{"formula": "Zr3Sn3N8", "sg": "R-3m", "xc": "SevenNet-0 (machine-learned potential)", "remark": "without LO-TO splitting", "top zone-centre optical mode [cm-1]": 729}
{"formula": "α-PbO2", "sg": "Pbcn", "xc": "PET-OMAD-S+D3(BJ) (machine-learned potential)", "remark": "without LO-TO splitting", "top zone-centre optical mode [cm-1]": 601, "expt.": "PbO2 (P42/mnm): highest zone-centre phonon 653 cm⁻¹ (Raman)"}
{"formula": "Al4MnHgSe8", "sg": "F-43m", "xc": "PET-OMat-S (machine-learned potential)", "remark": "not the ground state", "lowest q = 0 optical phonon frequency ν_opt (minus sign if imaginary) [cm-1]": 54.88}
{"formula": "LiAgCl2", "sg": "P4/mmm", "xc": "DFT-PBE", "remark": "without LO-TO splitting", "top zone-centre optical mode [cm-1]": 193}
{"formula": "GaInSc4La2N8", "sg": "Cmmm", "xc": "DFT-PBEsol", "mean atomic volume [Å^3/atom]": 13.2}
{"formula": "Sc2YLaO6", "sg": "P4/mmm", "xc": "DFT-HSE06", "calculated lowest direct bandgap [eV]": 4.036}
{"formula": "ZnK6Se4", "sg": "P6_3mc", "xc": "DFT-r2SCAN", "mean atomic volume [Å^3/atom]": 32.3}
{"formula": "rhombohedral antimony", "sg": "R-3m", "xc": "rSCAN", "mean atomic volume [Å^3/atom]": 31.8, "expt.": "volume 30.20 Å³/atom (diffraction)"}